tetragonal GaSb₂O₄Br (P4/mmm, tetragonal)
functional: DFT-r2SCAN
volume: 14.9 Å³/atom

1T-tantalum disulfide, +2.4% biaxial strain in the (0001) plane, other dimensions held
functional: HSE06+D3(BJ)
remark: without LO-TO splitting
highest zone-center phonon frequency: 389 cm-1
measured: unstrained TaS2 (2H, P63/mmc): highest zone-centre phonon = 404 cm⁻¹ (single crystal, 300 K, Raman spectroscopy)

cubic Sc₅AgS₈ (F-43m, cubic)
functional: PET-OMAD-S+D3(BJ) (machine-learned potential)
shear modulus (Hill average): 14.95 GPa
Young's modulus (Hill average): 42.16 GPa
elastic constant C11: 88.87 GPa
elastic constant C12: 73.26 GPa
elastic constant C44: 23.05 GPa
Poisson's ratio (Hill average): 0.410

rhombohedral Y₂InSe (R-3m, rhombohedral)
functional: PET-MAD-S 1.6 (machine-learned potential)
shear modulus (Hill average): 27.33 GPa
Young's modulus (Hill average): 71.74 GPa
elastic constant C11: 92.97 GPa
elastic constant C12: 34.55 GPa
elastic constant C13: 58.65 GPa
elastic constant C33: 89.47 GPa

orthorhombic magnesium orthosilicate (Mg₂SiO₄) (Cmc2₁, orthorhombic)
functional: DFT-r2SCAN
lowest optical phonon at the zone centre (negative if imaginary): 104.5 cm⁻¹
mean electronic relative permittivity: 3.085
long-wavelength refractive index (mean over directions): 1.756
measured: Mg2SiO4 (forsterite): refractive index = 1.67 (at 589 nm, single value for birefringent crystal)

tetragonal VAu (P4/nmm, tetragonal)
functional: DFT (LDA)
remark: doubtful
volume: 14.8 Å³/atom

BaCu2GeS3Se (P1), +2% biaxial strain in the (100) plane, other dimensions held
functional: DFT-r2SCAN
remark: without LO-TO splitting
highest zone-center phonon frequency: 373 cm-1

tetragonal In₃Ge (I4/mmm, tetragonal)
functional: DFT-HSE06
remark: doubtful: it relaxed to a cell whose proportions differ from the given one's by over 8%
density of states within about 0.2 eV of the Fermi level: 0.431 states/eV per atom
mean Fermi velocity: 10.04 10⁵ m/s

hexagonal Ti₂PtNiAl₂ (P-6m2, hexagonal)
functional: SevenNet-l3i5 (machine-learned potential)
bulk modulus: 159 GPa

Mg2AgInSe4 (I-42m)
functional: MS-B86bl
volume: 27.8 Å³/atom

trigonal Li₂PbSe₂ (P-3m1, trigonal)
functional: DFT-PBEsol
elastic constant C13: 29.53 GPa
elastic constant C33: 74.84 GPa
elastic constant C44: 29.32 GPa
Poisson's ratio (Hill average): 0.261
longitudinal speed of sound in a polycrystal: 3.641 km/s
transverse speed of sound in a polycrystal: 2.070 km/s

monoclinic dicobalt boride (Co₂B) (C2/m, monoclinic)
functional: DFT-r2SCAN
net magnetic moment: 0.85 μB/atom
measured: Co2B (Al2Cu type, I4/mcm): saturation moment per atom = 0.507 μB (bulk magnetic measurements)